r2SCAN predicts that the (101̄0) surface plane of lanthanum silver tin sulfide La₃AgSnS₇ (P6₃) has a surface energy per unit area of 0.60 J/m^2.
DD-r2SCANH predicts that ErSF (P4/nmm) (remark: 4f levels left out) has a calculated band gap of 2.83 eV.
r2SCAN predicts that CdAl2 (P-3m1) has a mass density of 5.08 g cm⁻³, an energy above the convex hull of competing phases of 115 meV atom⁻¹, an atomisation energy per atom of 2.64 eV/atom and a density of states at the Fermi level of 0.35 per eV per atom.
r2SCAN gives K2SiN2 (Ibam) a mass density of 2.71 g cm⁻³, an energy above the convex hull of competing phases of 6 meV atom⁻¹ and an atomisation energy per atom of 3.90 eV/atom.
r2SCAN gives Mg₇In₄ intermetallic (P6̄m2) a G of 23 GPa and a tensile modulus of 59 GPa.
r2SCAN gives BaPdZn intermetallic (P2₁/m) (spin-paired calculation) a formation energy of -0.51 eV/atom.
r2SCAN predicts that the bismuth rhodium iridium sulfide Bi₄Rh₃IrS₄ (R3) has a G of 71 GPa and a tensile modulus of 178 GPa.
Measurements on Zn(C4H6N2)(HPO3) (P212121) find a volume of 10.21 Å³/atom (100 K, diffraction). r2SCAN+rVV10 gives Zn(C₄H₆N₂)(HPO₃) (P2₁2₁2₁) a mean atomic volume of 9.8 Å^3/atom.